crystal  space group  system  theory  volume [Å³ per atom]  measured
chalcopyrite SnZnAs2  -  -  rev-vdW-DF2  25.9  volume = 25.04 Å³/atom (diffraction)
ordered Y2In0.5Al0.5  No. 187  -  r2SCAN+SOC  27.6  -
In2Ag4CaSr5  No. 12  -  LDA  27.1  -
PdCa2O4  No. 65  -  AM05  14.3  -
Sc3SeS2  Cmcm  -  r2SCAN  18.9  -
In2TlK3I6  No. 8  -  HSE06  45.4  -
B6P2AsSb3  P3m1  -2.4% biaxial strain in the (10-10) plane  r2SCAN+rVV10  14.5  -
InGa4AsBi4  No. 160  -  HSE06  31.4  -
V2ZrC2  No. 71  -  PET-MAD-S 1.6 (machine-learned potential)  12.5  -
Ag2Ti  No. 191  -  EAM (force field)  17.8  -
Zn2Pt4ScYSr2  No. 21  -  PBEsol  21.5  -
Ga2NP  No. 160  (0001) plane strained biaxially by -3%  PBEsol  14.8  -